[DFT (LDA)] TaCo3 (Pm-3m), on the lattice of TaIr3: net magnetic moment μ = 0.4 Bohr magnetons per atom
[DFT-PBE] ScYN2 (R3m): C33 = 210.9 GPa, C44 = 26.86 GPa, isotropic Poisson ratio (VRH) = 0.371, polycrystalline longitudinal sound velocity = 6.450 km s⁻¹, shear sound speed (polycrystalline) = 2.916 km s⁻¹, Debye characteristic temperature from elastic data = 385.4 K
[DFT-PBE] LiF, +0.5% biaxial strain in the (111) plane: volume per atom = 9 Å3/atom [experimental value: unstrained LiF (Fm-3m): volume = 8.17 Å³/atom (diffraction)]
[DFT-PBEsol] fluorite CdF2 (Fm-3m) (remark: without LO-TO splitting): highest optical phonon frequency at Γ = 303 cm^-1 [experimental value: highest zone-centre phonon = 315 cm⁻¹ (300 K, Raman scattering)]
[DFT-PBEsol] TaTiC2 (P4/mmm): polycrystalline shear modulus in the Voigt-Reuss-Hill approximation = 214.7 GPa, Hill-averaged Young's modulus = 522.8 GPa, highest zone-center phonon frequency of the computed cell = 647.6 cm^-1, excess enthalpy over a mechanical mixture of Fm-3m TaC and Fm-3m TiC = -66.28 meV per atom, isotropic Poisson ratio (VRH) = 0.217, polycrystalline longitudinal sound velocity = 7.707 km s⁻¹
[DFT-PBEsol] B2 NiAl (Pm-3m): density of states within about 0.2 eV of the Fermi energy = 0.413 states/eV per atom, avg. Fermi velocity vF = 7.012 10⁵ m/s
[DFT-PBEsol] A15 Nb3Sn (Pm-3n): a-axis length = 5.255 Å, crystal density = 9.094 g/cm³, nearest-neighbor distance averaged over all atoms = 2.705 Å, average distance from Sn to its 12 nearest neighbors = 2.938 Å [experimental value: a = 5.291 Å (Cr3Si type, 75 at.% Nb), density = 8.91 g/cm³ (x-ray lattice parameters)]
[DFT-PBEsol] rocksalt LaP (Fm-3m): volume per atom = 27 Å3/atom [experimental value: volume = 27.34 Å³/atom (diffraction)]